Computed values

Formula  Space group  Case  Method  Atomic volume [A^3/atom]  experiment
Tl3CeF6  Fm-3m  at 0.5 GPa  SevenNet-l3i5 (machine-learned potential)  23.4  -
LaNi3  R-3m, #166  -1% biaxial strain in the (0001) plane  PBEsol  14.5  unstrained LaNi3 (R-3m): volume 15.56 Å³/atom (diffraction)